Simulation summary

Formula & Symmetry & Case & Method & Remark & Result & measured \\
\hline
ThCr2Si2-type LaNi$_{2}$As$_{2}$ & - & - & DFT (PBEsol) & - & DOS within ~0.2 eV of E$_{F}$ 0.430 states/eV per atom & - \\
HfTiN$_{2}$ & P4/mmm & on the lattice of HfZrN2 & r2SCAN meta-GGA & - & computed bandgap 0.00 eV & - \\
aluminum nitride & F$\bar{4}$3m & +0.75% uniaxial strain along [111] & PBE+D4 & - & V/N 10.5 Å³/atom & unstrained AlN (P63mc): volume = 10.43 Å³/atom (diffraction) \\
rock-salt CsF & Fm-3m & - & DFT (PBEsol) & - & computed E$_{g}$ (direct) 5.638 eV & - \\
CaAl$_{2}$ZrO$_{6}$ & Imm2 & on the lattice of PbAl2ZrO6 & DFT-LDA & - & computed E$_{g}$ (direct) 3.427 eV & - \\
Ti2InN & P63/mmc & -1.5% uniaxial strain along [0001] & DFT-LDA & - & DOS within ~0.2 eV of E$_{F}$ 0.566 states/eV per atom; strain energy E$_{s}$ 1.545 meV atom⁻¹; σ$_{uniaxial}$ (tensile > 0) -2.098 GPa & - \\
B2 YZn & Pm-3m & - & DFT (PBE) & - & V/N 22.8 Å³/atom & volume = 22.90 Å³/atom (diffraction) \\
rock-salt NaCl & Fm-3m & - & CHGNet 0.3.0 (machine-learned potential) & without LO-TO splitting & highest optical phonon frequency at Γ 108 cm^-1 & NaCl (Fm-3m): highest zone-centre phonon = 164 cm⁻¹ (film, far-infrared transmission) \\
AgCuAl & P3m1 & - & DFT (PBE) & - & DOS within ~0.2 eV of E$_{F}$ 0.305 states/eV per atom; mean Fermi velocity ⟨v$_{F}$⟩ 9.402 10⁵ m/s & - \\
GeTaCSn & P3m1 & - & DFT (PBE) & doubtful: it includes the strain energy of another functional's geometry & heat of formation 0.36 eV atom⁻¹ & - \\
Ga$_{2}$AlN$_{3}$ & P6$_{3}$mc & - & DFT (PBE) & - & V/N 11.4 Å³/atom & - \\
Ga$_{2}$AlPAs$_{2}$ & Imm2 & - & DFT (PBEsol) & - & lattice constant a 3.962 Å; b lattice parameter 3.962 Å; lattice constant c 16.74 Å; ρ$_{calc}$ 4.388 g/cc; average nearest-neighbor distance ⟨d$_{NN}$⟩ 2.413 Å & - \\
TaNbO$_{5}$ & Pmm2 & -3% uniaxial strain along [001] & DFT (PBE) & - & electron band mass 0.53 mₑ & - \\
ZrTi3Si4 & Pm & -1% biaxial strain in the (001) plane & r2SCAN meta-GGA & - & lattice constant a 5.034 Å; b lattice parameter 3.638 Å; lattice constant c 6.711 Å; ρ$_{calc}$ 4.692 g/cc; average nearest-neighbor distance ⟨d$_{NN}$⟩ 2.493 Å; d$_{min}$(Ti–first shell) 2.557 Å & - \\
InGe$_{2}$SbS$_{5}$ & - & ultrathin sheet & DFT-LDA & doubtful & EA 4.90 eV & - \\
iron & Fm$\bar{3}$m & - & PET-OMat-S (machine-learned potential) & - & K$_{0}$ 107 GPa & Fe (bcc, Im-3m): bulk modulus = 160 GPa \\
TlGaPAs & R3m & - & PET-MAD-S 1.6 (machine-learned potential) & - & V/N 25.2 Å³/atom & - \\
ZrSi5Ge6 & P3m1 & - & r2SCAN meta-GGA & doubtful: it includes the strain energy of another functional's geometry & heat of formation 0.09 eV atom⁻¹ & - \\
ScNbS$_{3}$ & R$\bar{3}$ & - & PET-OMAD-S (machine-learned potential) & - & heat of formation -1.50 eV atom⁻¹ & - \\
ordered Al$_{0.5}$In$_{0.5}$GaO$_3$ & No. 146 & - & DFT (PBEsol) & - & lowest Γ-point phonon frequency excluding acoustic modes (imaginary reported as negative) 148.4 cm^-1; orientationally averaged electronic relative permittivity ε$_{r}$,∞ 4.250; mean long-wavelength refractive index 2.062; Δn (n$_{e}$ − n$_{o}$) -0.029 & - \\
TiIr$_{3}$O$_{8}$ & P2/m & - & SevenNet-0 (machine-learned potential) & - & K$_{0}$ 241 GPa & - \\
cuprous fluoride & Fm$\bar{3}$m & - & DFT-LDA & - & computed bandgap 0.00 eV & - \\
silver(I) carbonate & C2/m & on the lattice of Na2CO3 & DFT (PBEsol) & doubtful & orientationally averaged electronic relative permittivity ε$_{r}$,∞ 4.754; mean long-wavelength refractive index 2.180 & - \\
Zr3Si3N8 & C2 & - & GLLB-SC & doubtful & hole eff. mass (directional harmonic avg.) 1.881 mₑ & - \\